First-principles data

According to rev-vdW-DF2, Zr2SeTe3 (space group P3m1) has an average volume per atom of 29.1 A^3/atom.
At the DFT-PBEsol level, ZrSiO4 (space group Cmmm) shows an average volume per atom of 10.3 A^3/atom. Experimentally, ZrSiO4 (I41/amd) has a volume of 10.91 Å³/atom (diffraction).
According to EAM (force field), Ti2TaCu3 (space group P3m1, #156) (at 15 GPa) has an average volume per atom of 13.4 A^3/atom.
According to DFT-r2SCAN, Si8C7Ge (space group Pm, #6) (+1.2% uniaxial strain along [001]) has an average volume per atom of 11.5 A^3/atom.